DFT results

Au₂CuNi₃Sn₆ (101̄0) in P3̄m1, 10.6 Å film by HSE06 (remark: doubtful: it includes the strain energy of another functional's geometry) -> surface formation energy 1.00 J/m^2
delta-Pd2Al3 in P-3m1, Si substituting for Pd, 1 in 18 by r2SCAN -> substitution energy E_sub 2.59 eV
AlNiP, (110)-oriented slab, about 12 Å thick (on the ordered crystal's own axes), with Ga for the outermost Al by PBEsol -> mean nearest-neighbor separation 2.323 Å, separation of the outermost nuclei along the surface normal 10.10 Å, separation between a replacement atom and the closest atom in the rest of the thin film 2.474 Å
hexagonal diamond Si, substitutional Au atom (Au_Si), 1 in 48 by r²SCAN+rVV10 -> substitution energy E_sub 1.62 eV
Al₅NiSc₃ (101̄0) in P6̄2m, 11.6 Å film by SevenNet-l3i5 (machine-learned potential) -> surface formation energy 1.26 J/m^2
Co₂Si₂W (100) in I4/mmm, 5.3 Å film by PBEsol -> calculated bandgap energy 0.00 eV
chalcopyrite AlCuS₂, Se incorporated on the Cu sublattice (Se_Cu), 1 in 8 by PBEsol -> calculated largest gap near EF 1.532 eV, calculated energy gap between occupied and unoccupied states 0.000 eV; vs experiment: undoped AlCuS2 (I-42d): band gap 3.5 eV (optical absorption and thermoreflectance)
Al₃Hf₂Ti₂ in Cmmm, neutral antisite Al on the Hf sublattice (Al_Hf), 28-atom cell by PBEsol -> mean density of states in a window of roughly ±0.4 eV centred on EF 0.641 states/eV per atom
CNbV₂ in Cmcm by PBEsol -> compression modulus 262 GPa
Mn3AuN in Pm-3m by PBEsol (remark: not the ground state) -> mean density of states in a window of roughly ±0.4 eV centred on EF 0.744 states/eV per atom, spin polarisation of the electronic states near the Fermi level -10.66 %, largest local spin magnetic moment μ_spin 2.883 Bohr magnetons
S₄Se₃TeZn₈ in Pmm2, neutral antisite S on the Se sublattice (S_Se) (site 2 of 2), 32-atom cell, from the pure elements by r²SCAN+rVV10 (remark: doubtful: it includes the strain energy of another functional's geometry) -> formation enthalpy -0.34 eV
AgCu₈ (0001) in R3̄, 12.5 Å film by SevenNet-l3i5 (machine-learned potential) -> surface formation energy 1.37 J/m^2
AuGdSn in P6₃mc by HSE06 -> magnetic moment per atom 2.34 Bohr magnetons per atom
FeMn₅Ni₄ in P4/m, neutral antisite Fe on the Mn sublattice (Fe_Mn) (8-fold site), 30-atom cell by PBEsol -> mean density of states in a window of roughly ±0.4 eV centred on EF 0.998 states/eV per atom, spin polarisation of the electronic states near the Fermi level -8.28 %, total spin moment per cell 62.41 Bohr magnetons, largest local spin magnetic moment μ_spin 3.415 Bohr magnetons
Al2SiO5 in Pnnm, H substituting for O (site 4 of 4), 1 in 20 by PBEsol+D3(BJ) (remark: doubtful: it includes the strain energy of another functional's geometry) -> substitution energy E_sub 7.33 eV
Pd₂Si₂Sr in I4/mmm by HSEsol -> calculated bandgap energy 0.00 eV
Cd₄Hg₃Te₇ in Imm2, neutral antisite Te on the Hg sublattice (Te_Hg) (site 2 of 3), 28-atom cell by HSE06 -> calculated largest gap near EF 0.642 eV, calculated energy gap between occupied and unoccupied states 0.642 eV
Hf₅In₃ in P6₃/mcm, Zr incorporated on the Hf sublattice (Zr_Hf) (8-fold site), 1 in 20 by MS0 -> mean density of states in a window of roughly ±0.4 eV centred on EF 0.839 states/eV per atom
AlP₃Si (100) in Pnma, 11.7 Å film by HSE06 (remark: doubtful: the cells may differ in a second way, such as a distortion that only some of them made, so their differences needn't come from the stated change) -> calculated bandgap energy 0.69 eV
InNTi₂ MAX phase, Mg incorporated on the Ti sublattice (Mg_Ti), 1 in 16 by BEEF-vdW -> mean density of states in a window of roughly ±0.4 eV centred on EF 0.530 states/eV per atom
Co₅Ni₃Pd₄ in Cm, neutral missing Ni atom (v_Ni) (site 1 of 3), 36-atom cell, from the pure elements by PBEsol -> formation enthalpy 1.79 eV
C₂In₂VZr₃ (112̄0) in P3m1, 8.1 Å film by PBEsol -> surface formation energy 2.09 J/m^2
Co₃ScTi₂ in P4/mmm by PBEsol -> magnetic moment per atom 0.00 Bohr magnetons per atom
Mg4Pt2InAl in P-6m2 by SG4 (remark: doubtful: it includes the strain energy of another functional's geometry) -> E_form -0.57 eV per atom
AlGaN₂ (100) in Pna2₁, 8.2 Å film by r2SCAN -> surface formation energy 2.13 J/m^2
Pd₇Sn in Fm3̄m, As incorporated on the Sn sublattice (As_Sn), 1 in 4 by r2SCAN -> cell parameter a 7.897 Å, mean distance between the dopant and its 12 nearest neighbours 2.766 Å, volume change per atom -0.832 %
Ga₂GeSr₂ (010) in C2/m, 8.4 Å film by r²SCAN+D3(BJ)-ATM (remark: doubtful: it includes the strain energy of another functional's geometry) -> surface formation energy 0.88 J/m^2
CoMn in Pm3̄m by MEAM (force field) -> V/N 11.4 A^3/atom
Cd₂O₄Sn in C2/m, neutral antisite Cd on the Sn sublattice (Cd_Sn), 28-atom cell by AM05 (remark: doubtful: the moment doesn't fit the electron count, so bands are partly filled on this k-mesh) -> total spin moment per cell 1.034 Bohr magnetons, largest local spin magnetic moment μ_spin 0.091 Bohr magnetons
Hg₃PbSe₄ in Pmn2₁ by vdW-DF2 -> mh* (harmonic average over directions) 0.977 mₑ
Ba₂FeNbO₆ in Fm3̄m, Ta incorporated on the Nb sublattice (Ta_Nb), 1 in 4 by PBEsol+DMFT (remark: not the ground state) -> largest paramagnetic-state d-shell local moment at long times 4.706 Bohr magnetons, largest instantaneous d-shell magnetic moment 4.734 Bohr magnetons
AlBPSb in P3m1 by HSE06 -> cell parameter a 3.754 Å, c lattice constant 6.336 Å, D_calc 4.092 g/cm³, mean nearest-neighbor separation 2.156 Å, Al–neighbour distance averaged over the 4 closest atoms 2.423 Å